formula & space group & system & functional & remark & result & lab value \\
\hline
Au2In(1 0 1) slab & #140 & 11.4 Å thick film & r²SCAN+D3(BJ)-ATM & - & surface energy γ 0.96 J m⁻² & - \\
Nb3VN4(11-20) slab & #156 & 4.7 Å thick film & r2SCAN & - & surface energy γ 1.38 J m⁻² & - \\
ordered Ga0.4Al0.6P0.5Sb0.5 & #8 & As-on-P substitution (As(P)) (site 4 of 5), 10% As doping & r2SCAN & - & calculated largest energy gap near the Fermi level 0.260 eV; calculated E_LUMO − E_HOMO 0.260 eV & - \\
Mg2Zn2Al(1 0 0) slab & #127 & 16.5 Å thick film & N12 & - & work function φ 3.50 eV & - \\
MgAgCu(1 0 0) slab & #129 & 7.6 Å thick film & TASK & - & work function φ 3.49 eV & - \\
ordered Hg0.5Zn0.5S0.75Se0.25 & #8 & - & Stillinger-Weber (force field) & - & cell volume per atom 23.2 Å^3/atom & - \\
InGa5As3Sb3 & #25 & neutral Ga vacancy (V(Ga)) (site 5 of 5), 24 atoms/cell & PBEsol & - & average outward breathing displacement of the defect's nearest neighbours -0.191 Å; greatest distance moved by any host atom 0.235 Å & - \\
NaPS3 & #11 & As-on-S substitution (As(S)) (site 3 of 5), on 1 of 24 sublattice sites & rMS-RPBEl & - & net μ_spin per cell 1 Bohr magnetons; maximum local spin moment 0.377 Bohr magnetons & - \\
Ni2AgIn2 & - & (0001) thin film, film thickness ~10 Å, plane indexed on the ordered lattice, Pd replacing the outermost In atoms & HSE06 & - & electronic DOS in a window of about ±0.2 eV centered on the Fermi energy 0.317 states/eV per atom & - \\
ordered In0.875Al0.125P0.125As0.875 & #25 & neutral As vacancy (V(As)) (site 2 of 7), supercell size: 32 atoms, reference: pure elements & vdW-DF-cx & doubtful: it includes the strain energy of another functional's geometry & energy of formation 1.85 eV & - \\
Zr2Ti3Ni2 & C2/m & - & r2SCAN & - & cell volume per atom 17.0 Å^3/atom & - \\
ordered In0.375Ga0.5Al0.125As & #8 & neutral In vacancy (V(In)) (site 1 of 3), supercell size: 32 atoms, reference: pure elements & r2SCAN & doubtful & energy of formation 3.67 eV & - \\
cadmium germanium phosphide chalcopyrite & - & Fe-on-Ge substitution (Fe(Ge)), on 1 of 8 sublattice sites & r²SCAN+rVV10 & - & calculated largest energy gap near the Fermi level 0.409 eV; calculated E_LUMO − E_HOMO 0.409 eV & undoped CdGeP2 (I-42d): band gap 1.72 eV \\
ordered GaP0.75Sb0.25 & #156 & neutral P vacancy (V(P)) (site 3 of 3), supercell size: 32 atoms, reference: pure elements & PET-OMat-S+D3(BJ) (machine-learned potential) & - & energy of formation 3.13 eV & - \\
HfRh2Zn & #225 & neutral Zn vacancy (V(Zn)), 32 atoms/cell & r2SCAN & - & average outward breathing displacement of the defect's nearest neighbours -0.002 Å; greatest distance moved by any host atom 0.026 Å & - \\
LaRu2Ga3 & #191 & neutral Ru vacancy (V(Ru)), 36 atoms/cell & r2SCAN & - & electronic DOS in a window of about ±0.4 eV centered on the Fermi energy 0.756 states/eV per atom & - \\
ordered Mg0.75Zn0.25O & #15 & - & r2SCAN & - & cell length a 10.33 Å; lattice parameter b 5.969 Å; lattice parameter c 5.173 Å & - \\
HfZr2Rh2NiAl3 & #8 & neutral Hf-on-Rh antisite (Hf(Rh)), 27 atoms/cell & GAM & - & electronic DOS in a window of about ±0.4 eV centered on the Fermi energy 0.607 states/eV per atom & - \\
MgSbSe2Br & - & (110) thin film, film thickness ~11 Å, plane indexed on the ordered lattice, Cl replacing the outermost Br atoms & WC & - & calculated E_gap 1.58 eV & - \\
SrNi2Si(1 0 0) slab & #59 & 6.0 Å thick film & SG4 & - & electronic DOS in a window of about ±0.2 eV centered on the Fermi energy 0.643 states/eV per atom & - \\
D019 MoCo3 & - & Al-on-Mo substitution (Al(Mo)), 16.7% Al doping & PBEsol+DMFT & - & highest long-lived on-site d-electron moment in the paramagnetic (PM) phase 0.259 Bohr magnetons; maximum equal-time d-shell moment 1.769 Bohr magnetons & - \\
aluminum monotelluride & #12 & 2D slab, 2-layer slab & vdW-DF-cx & - & valence band maximum below the vacuum level 4.91 eV & - \\
TiTaSb(1 0 0) slab & #139 & 4.0 Å thick film & r2SCAN & - & surface energy γ 1.74 J m⁻² & - \\
Cd8S5SeTe2 & Pmm2 & - & HSE06 & - & calculated E_gap 1.40 eV & - \\